First-principles data

Q: What does SCAN give for metallic rhodium (space group Fm-3m)?
A: The V/N is 13.6 Å3/atom.
Experiment gives it a volume of 13.75 Å³/atom (diffraction).

Q: What does DFT-PBE give for antifluorite dimagnesium germanide (at a pressure of 3 GPa)?
A: The V/N is 20.8 Å3/atom.

Q: What does PET-OMat-S (machine-learned potential) give for Ag2CuTi (space group P3m1)?
A: The V/N is 16.2 Å3/atom.

Q: What does DFT (LDA) give for Al2NP (space group R3m) (-1.6% biaxial strain in the (0001) plane)?
A: The V/N is 14.3 Å3/atom.

Q: What does CHGNet 0.3.0 (machine-learned potential) give for AlAg (space group R-3m)?
A: The V/N is 16.9 Å3/atom.

Q: What does DFT-PBE give for AlB2N2P (space group P3m1) (-0.75% (0001) biaxial strain)?
A: The V/N is 9.6 Å3/atom.

Task: estimate the DFT (r2SCAN) result for Sc3In (space group Pm-3m).
Answer: V/N 23.2 Å3/atom
Experimentally, Sc3In (P63/mmc) has a volume of 23.13 Å³/atom (diffraction).

Task: estimate the DFT (r2SCAN) result for V (space group Im-3m) (+1% biaxial strain in the (001) plane).
Answer: V/N 13.4 Å3/atom
In the lab, unstrained V (Im-3m) shows a volume of 13.85 Å³/atom (300 K, diffraction).

Task: estimate the DFT-PBE result for Ni2TlS2 (space group I4/mmm).
Answer: V/N 18.7 Å3/atom
Experiment gives it a volume of 18.36 Å³/atom (diffraction).

Task: estimate the DFT-PBEsol result for Ti2CS MAX phase (at a pressure of 5 GPa).
Answer: V/N 11.8 Å3/atom
When Ti2CS (P63/mmc) at ambient pressure is measured, the volume is 12.49 Å³/atom (diffraction).

Q: What does DFT (r2SCAN) give for MgGeAs2 (space group P3m1)?
A: The V/N is 25.2 Å3/atom.

Task: estimate the DFT-PBEsol result for B2 ruthenium monoaluminide (-1.5% (111) biaxial strain).
Answer: V/N 12.9 Å3/atom
Measurements on unstrained RuAl (Pm-3m) find a volume of 13.39 Å³/atom (diffraction).